DFT results

## Pt2Mg3 [P-3m1]
r²SCAN results
average volume per atom: 18.4 Å³ per atom

## BaIrF6 [R-3m]
r²SCAN results
average volume per atom: 14.7 Å³ per atom
lab value: BaIrF6 (R-3): volume = 14.38 Å³/atom (293 K, diffraction)

## sodium hexafluoroplumbate (Na2PbF6) [P-31m]
r²SCAN results
effective mass of conduction electrons within the a–b plane: 0.93 m₀
electron mass parallel to the c-axis: 0.88 m₀

## C13H10IN3O7 [P-1]
r2SCAN+rVV10 results
heat of formation: -0.24 eV per atom

## Ag2AuBr6 [P21/c]
r2SCAN+rVV10 results
plasma frequency: 1.55 eV
rms Fermi velocity ⟨v_F²⟩^(1/2): 2.88 ×10⁵ m/s
product of electrical resistivity ρ and carrier mean free path λ: 59.2 ×10⁻¹⁶ Ω m²
lowest plasma frequency ωp: 0.15 eV
maximum plasma energy ħω_p: 2.28 eV
best-axis ρλ: 27.5 ×10⁻¹⁶ Ω m²

## Ti3Cu4Ga4 [Immm]
r²SCAN results
closest Cu–Ga contact distance: 2.37 angstrom
closest Ti–Ga contact distance: 2.78 angstrom
closest Ti–Cu contact distance: 2.81 angstrom

## vanadium diselenide (VSe2) [R3m]
HSE06 results
theoretical smallest valence-to-conduction band separation at the same k-point: 0.89 eV

## IrRhMgSi [F-43m]
r²SCAN results
plasma frequency: 4.45 eV
rms Fermi velocity ⟨v_F²⟩^(1/2): 5.40 ×10⁵ m/s
product of electrical resistivity ρ and carrier mean free path λ: 18.4 ×10⁻¹⁶ Ω m²

## ordered Sr0.8Ca0.2 [C2/m]
r²SCAN results
single-crystal elastic constant C46: 2.5 GPa

## Zr3SrN4 [P63/mmc]
r²SCAN results
CIELAB lightness L*: 71
a* value: 33
color parameter b*: 46
C*ab: 57

## Sn3PtRh4Sr2 [P-4m2]
r²SCAN results
density of states at the Fermi energy including spin-orbit interaction: 0.37 per eV per atom

## FeLi4H6 [Im-3m]
HSE06 results
theoretical band-gap energy: 3.90 eV